Calculated properties

Q: What does MACE-MPA-0 (machine-learned potential) give for ordered Ba$_{1.5}$Ca$_{0.5}$Mg in P4/mmm?
A: The atomic volume is 44.4 A^3/atom.

Q: What does PET-MAD-S 1.6+D3(BJ) (machine-learned potential) give for 1T-HfSe$_2$?
A: The atomic volume is 25.1 A^3/atom.

Task: estimate the DFT-PBEsol result for BaSi6N8O in Imm2 (at 6 GPa).
Answer: atomic volume 11.6 A^3/atom

Task: estimate the PBE0 result for MgPb$_4$S$_5$ in R$\bar{3}$m.
Answer: atomic volume 24.7 A^3/atom

As measured, LiInS2 (Pna21) has a volume of 22.43 Å³/atom (diffraction).
Task: estimate the r2SCAN+rVV10 result for LiInS$_2$ in R$\bar{3}$m.
Answer: atomic volume 18.5 A^3/atom

Q: What does r2SCAN+rVV10 give for CdHg$_2$In$_3$Sb$_3$O$_3$ in Cm?
A: The atomic volume is 29.3 A^3/atom.

Experiment gives unstrained Pd (Fm-3m) a volume of 14.75 Å³/atom (diffraction).
Q: What does DFT-HSE06 give for dhcp Pd in P63/mmc (+1.6% uniaxial strain along [11-20])?
A: The atomic volume is 14.9 A^3/atom.

Task: estimate the PET-OMAD-S (machine-learned potential) result for ordered Ga$_{0.5}$Al$_{0.5}$P in R$\bar{3}$m (+1% biaxial strain parallel to (0001)).
Answer: atomic volume 20.9 A^3/atom

Q: What does DFT-PBEsol give for Sc$_7$InO$_{12}$ in Pm?
A: The atomic volume is 10.4 A^3/atom.

Task: estimate the DFT-HSE06 result for Sr$_2$CuO$_4$ in I4/mmm.
Answer: atomic volume 13.0 A^3/atom

Task: estimate the r2SCAN+rVV10+SOC result for Cd$_2$Zn$_3$S$_3$Se$_2$ in R3m.
Answer: atomic volume 22.7 A^3/atom

Q: What does DFT-r2SCAN give for TaNb4Mo in Cmmm (-1% uniaxial strain along [100])?
A: The atomic volume is 17.5 A^3/atom.

Q: What does PET-MAD-S 1.6 (machine-learned potential) give for AlBAs$_2$ in P$\bar{4}$m2?
A: The atomic volume is 18.2 A^3/atom.

Q: What does DFT-PBEsol give for Dy$_2$CN$_2$O$_2$ in P$\bar{3}$m1?
A: The atomic volume is 13.7 A^3/atom.

Task: estimate the DFT-HSE06 result for ordered NbAs$_{0.5}$P$_{0.5}$ in Pc.
Answer: atomic volume 16.4 A^3/atom

When unstrained SiC (6-layer polytype, P63mc) is measured, the volume is 10.36 Å³/atom (diffraction).
Task: estimate the DFT-r2SCAN result for 6H-SiC in P6$_3$mc (+2.4% biaxial strain parallel to (0001)).
Answer: atomic volume 10.8 A^3/atom

Task: estimate the DFT-r2SCAN result for V$_3$Re in Fm$\bar{3}$m.
Answer: atomic volume 13.4 A^3/atom

Measurements on unstrained AgInSe2 (I-42d) find a volume of 27.27 Å³/atom (diffraction).
Q: What does DFT (LDA) give for chalcopyrite AgInSe$_2$ in I$\bar{4}$2d (+1.5% biaxial strain parallel to (110))?
A: The atomic volume is 27.5 A^3/atom.

Task: estimate the AM05 result for ordered Ge$_{0.2}$Si$_{0.8}$ in R$\bar{3}$m.
Answer: atomic volume 20.6 A^3/atom

Task: estimate the SevenNet-0+D3(BJ) (machine-learned potential) result for Cs3Rb2CuSb2 in R-3m.
Answer: atomic volume 39.2 A^3/atom

Task: estimate the SevenNet-0 (machine-learned potential) result for Sc6SiGeC2 in Fm-3m (+0.8% biaxial strain in the (001) plane).
Answer: atomic volume 17.3 A^3/atom

Task: estimate the SevenNet-0 (machine-learned potential) result for monoclinic Hg1 Sc2 Se2 Te2 in C2 (-1.5% equibiaxial strain in (001)).
Answer: atomic volume 33.6 A^3/atom

Q: What does r2SCAN+D3(BJ) give for CaAuAgGe2 in F222?
A: The atomic volume is 19.9 A^3/atom.

Q: What does DFT-HSE06 give for IrRh in P$\bar{6}$m2?
A: The atomic volume is 13.7 A^3/atom.